Computed values

With DFT-LDA, we obtain for WSbI in P-6m2 a V/N of 22.8 Å3/atom.

Calculations on FeAsS in P21/c (-2% biaxial strain in the (100) plane) with DFT (PBEsol) yield a calculated bandgap of 0.81 eV. Experimentally, unstrained FeAsS (P21/c) has a band gap of 0.78 eV.

Calculations on ordered Sc0.5In0.5N in Pna21 with HSE06 hybrid DFT yield a calculated lowest direct band-gap energy E_dir of 3.267 eV.

With LAK, we obtain for ordered MgSe0.75S0.25 in Pm-3m a calculated lowest direct band-gap energy E_dir of 2.718 eV.

Calculations on matlockite-type LaOI with DFT (PBE) yield a calculated lowest direct band-gap energy E_dir of 3.372 eV. In the lab, it shows a band gap of 4.82 eV (powder, diffuse reflectance).

With DFT (PBE), we obtain for α-PbO2-type SnO2 in Pbcn (remark: doubtful) an orientationally averaged effective hole mass (harmonic average) of 2.157 m0.

With DFT (PBE), we obtain for Co7Si4 in P-6m2 (FM spin arrangement) a spin polarisation near the Fermi level of -20.32 % and a highest spin magnetic moment among all atomic sites of 0.875 μ_B.

Calculations on a two-dimensional crystal of GeTe with rVV10 yield an orientationally averaged effective hole mass (harmonic average) of 0.207 m0.